Computed values

Q: What does HSE give for Co₃CuTa₂ (No. 166) (shear strain of +4.5% between the [0001] and [11̄00] directions)?
A: The near-Fermi-level density of states (DOS, window half-width ≈ 0.2 eV) is 0.367 states/eV per atom, the energy difference ΔE with respect to the unstrained lattice is 9.170 meV/atom and the tangential stress is 5.170 GPa.

Q: What does GGA-PBEsol give for CInNbTa (No. 164) (remark: without LO-TO splitting)?
A: The highest Γ-point phonon frequency is 677 cm^-1.

In the lab, unstrained AgInSe2 (I-42d) shows a highest zone-centre phonon of 219 cm⁻¹ (single crystal, polarised far-infrared reflectivity at room temperature).
Task: estimate the optPBE-vdW result for tetragonal AgInSe₂ ((110) in-plane biaxial strain of +1.5%) (remark: without LO-TO splitting).
Answer: highest Γ-point phonon frequency 186 cm^-1

Task: estimate the GW (G0W0 from r2SCAN) result for BaO₆Sr₅ (No. 189).
Answer: theoretical energy band gap 4.43 eV

Task: estimate the GGA-PBEsol result for SSeTe₂Zn₄ (No. 8) (uniaxial strain ε = -3% along [010]) (remark: without LO-TO splitting).
Answer: highest Γ-point phonon frequency 301 cm^-1

Q: What does PET-OMat-S (machine-learned potential) give for HfNiPd (No. 107) (remark: without LO-TO splitting)?
A: The highest Γ-point phonon frequency is 188 cm^-1.

Q: What does SevenNet-0 (machine-learned potential) give for C₂CdSiZr₄ (No. 187)?
A: The lowest q = 0 optical phonon frequency ν_opt (minus sign if imaginary) is 56.93 cm^-1.

Q: What does r2SCAN+rVV10 give for TiIr7 (Fm-3m)?
A: The near-Fermi-level density of states (DOS, window half-width ≈ 0.2 eV) is 0.583 states/eV per atom.

Task: estimate the GGA-PBEsol result for GaTa₃ (No. 59).
Answer: lowest q = 0 optical phonon frequency ν_opt (minus sign if imaginary) -77.12 cm^-1

Q: What does PET-OMat-S (machine-learned potential) give for Mg₃Se₄Zn (No. 215)?
A: The V/N is 26.1 Å³/atom.

Task: estimate the AM05 result for AuCr₃Ir₂Zr₆ (No. 65).
Answer: magnetic moment 0.21 μB/atom

Q: What does HSE give for AlGa2SbO7 (Cm)?
A: The theoretical Eg^dir is 3.732 eV.

Q: What does GGA-PBEsol give for scheelite-type BaO₄W ((001) in-plane biaxial strain of -3%)?
A: The theoretical energy band gap is 4.75 eV.

Q: What does HSE give for Au₂In₂Lu (No. 139) (using the LaAu₂In₂ cell parameters)?
A: The theoretical energy band gap is 0.00 eV.

Task: estimate the HSE result for Au4Zr2Se3S3 (Cm).
Answer: theoretical Eg^dir 1.331 eV

Task: estimate the mBJ result for Al₂N₃Sc (No. 119) (remark: doubtful).
Answer: hole conductivity effective mass (directional harmonic mean) 2.019 m_0

Q: What does GGA-PBEsol give for AlHfNiZn (No. 216)?
A: The V/N is 14.6 Å³/atom.

Task: estimate the HSE result for NiTiZr (No. 129).
Answer: lowest q = 0 optical phonon frequency ν_opt (minus sign if imaginary) 62.54 cm^-1

Q: What does r²SCAN give for Al₃In₂N₄Sb (No. 160)?
A: The formation energy is -0.43 eV per atom.

Task: estimate the GGA-PBEsol result for Cl₆CsPb₂Tl (No. 146).
Answer: lowest q = 0 optical phonon frequency ν_opt (minus sign if imaginary) 34.31 cm^-1, mean electronic dielectric constant ε∞ 4.016 and directionally averaged long-wavelength refractive index 2.004

Task: estimate the GGA-PBEsol result for Sc2InAl3N6 (Pm).
Answer: formation energy -1.22 eV per atom

Task: estimate the sX-LDA result for As₄BaMg₂Sr₃ (No. 8).
Answer: theoretical energy band gap 1.27 eV

Task: estimate the B3LYP result for CTe₂ (No. 167).
Answer: theoretical Eg^dir 2.223 eV

Q: What does TPSS give for Ga₂Se₂Te (No. 109) ((110) in-plane biaxial strain of -1.5%)?
A: The theoretical Eg^dir is 1.820 eV.